1. hexagonal SiGe (P-6m2, #187), [0001]–[11-20] shear strain: +2.4%: HSE06 (remark: without LO-TO splitting) highest-frequency Γ mode without LO–TO splitting 475 cm⁻¹; vs experimental value: Si0.5Ge0.5 (diamond-type random alloy, Fd-3m): highest zone-centre phonon 490 cm⁻¹ (film, 300 K, Raman scattering)
2. monoclinic ZrNbW₂C₂ (Pm, #6): r²SCAN average volume per atom 13.8 A^3/atom
3. NbMoCo2 (Cmmm): PBEsol intrinsic resistivity at 300 K 14.4 μΩ-cm
4. MgBeSe2 (I-42d): PET-OMAD-S (machine-learned potential) (remark: without LO-TO splitting) highest-frequency Γ mode without LO–TO splitting 502 cm⁻¹
5. orthorhombic Cs₃Li₂I₅ (Imm2, #44): PBEsol me* 0.29 m_e
6. InGa2P3 (I-4m2), at 4 GPa: PET-MAD-S 1.6 (machine-learned potential) lowest zone-center optical phonon frequency (negative if imaginary) 71.85 cm⁻¹, isotropic average of the lattice thermal conductivity tensor at 300 K 52.20 W/(m K), κL (⊥ c, 300 K) 59.72 W/(m K), average lattice thermal conductivity of the isotopically pure crystal at 300 K 54.98 W/(m K)
7. tetragonal MgNi₂Al (P4/mmm, #123), uniaxial strain ε = +0.75% along [110]: PBEsol (remark: without LO-TO splitting) highest-frequency Γ mode without LO–TO splitting 329 cm⁻¹
8. BaBiSbO6 (P312): WC calculated VBM–CBM gap 1.91 eV
9. MgPb4SSe4 (R3m): HSE06 enthalpy of formation -0.60 eV/atom
10. 3R-indium monoselenide, [1-100]–[11-20] shear strain: +1.12%: LDA strain energy 0.263 meV per atom, τ_shear 0.264 GPa
11. tetragonal BaRuSb (P4/nmm, #129): r2SCAN+D3(BJ) average volume per atom 27.4 A^3/atom
12. FeTaO4 (I-4m2), -1.2% biaxial strain in the (001) plane: r2SCAN0 net spin moment 0.00 Bohr magnetons per atom
13. monoclinic PdAu₂ (C2/m, #12): HSE06 lowest zone-center optical phonon frequency (negative if imaginary) 78.97 cm⁻¹
14. LaCoIrGe2 (I-4m2): HISS average volume per atom 17.6 A^3/atom
15. LiC2O2 (C2/m): PBEsol+D3(BJ) average volume per atom 10.7 A^3/atom
16. triclinic Mg₄Zn₃HgAs₄ (P1, #1): PBEsol K0 53 GPa